DFT results

ZnInAlTe3Se (space group P1) by r2SCAN+rVV10 -> mean atomic volume 30.2 Å^3/atom
LaMoBO₆ (space group P2₁/c) by r2SCAN -> mean atomic volume 12.9 Å^3/atom; vs measured: volume = 12.84 Å³/atom (173 K, diffraction)
Rb₂BaTa₂O₇ (space group I4/mmm) by r2SCAN -> mean atomic volume 15.4 Å^3/atom
Ca5Mg4Zn (space group P4/mmm) by r2SCAN -> mean atomic volume 29.8 Å^3/atom
Cs₆ZnS₄ (space group P6₃mc) by r2SCAN+rVV10 -> mean atomic volume 35.9 Å^3/atom
Nb₄Co₂In₅ (space group P2/m) by r2SCAN -> mean atomic volume 18.6 Å^3/atom
CsLaMgSe3 (space group Cmcm) by r2SCAN+rVV10 -> mean atomic volume 33.6 Å^3/atom
Mg₂Au₂Al (space group P4/mbm) by r2SCAN -> mean atomic volume 18.6 Å^3/atom
Fe₇Co₄Ga (space group P1̄) by r2SCAN -> mean atomic volume 11.7 Å^3/atom
Ca₄AgBi (space group C2/c) by r2SCAN -> mean atomic volume 33.8 Å^3/atom
Ba2Pd3Sn4Ge (space group P-4m2) by r2SCAN -> mean atomic volume 25.0 Å^3/atom
In2O3 (space group R-3) by r2SCAN -> mean atomic volume 13.5 Å^3/atom; vs measured: In2O3 (R-3c): volume = 12.61 Å³/atom (diffraction)
La2Cu3AgGa4 (space group P-4m2) by r2SCAN -> mean atomic volume 19.0 Å^3/atom
CaPt₂AuO₆ (space group Cmmm) by r2SCAN -> mean atomic volume 12.3 Å^3/atom
Tl₂CrHf₂S₆ (space group C2/m) by r2SCAN -> mean atomic volume 24.4 Å^3/atom
LiTlCuF6 (space group C2/c) by r2SCAN+U -> mean atomic volume 12.0 Å^3/atom
Ba₂EuBiO₆ (space group P1̄) by r2SCAN -> mean atomic volume 16.3 Å^3/atom
Y2Ni3Zn (space group Fmmm) by r2SCAN -> mean atomic volume 17.7 Å^3/atom
SrScAg₂ (space group P4/mmm) by r2SCAN -> mean atomic volume 24.2 Å^3/atom
HfV₄W (space group F4̄3m) by r2SCAN -> mean atomic volume 15.0 Å^3/atom
SrCu₂Ga₃ (space group P6/mmm) by r2SCAN -> mean atomic volume 17.5 Å^3/atom
La₄In (space group P2₁/c) by r2SCAN -> mean atomic volume 33.6 Å^3/atom
sodium vanadyl phosphate (space group Pnma) by r2SCAN+U -> mean atomic volume 11.4 Å^3/atom; vs measured: NaVO(PO4) (P21/c): volume = 11.10 Å³/atom (293 K, diffraction)
Li₂SrCu₂Sb₂ (space group R3̄m) by r2SCAN -> mean atomic volume 21.4 Å^3/atom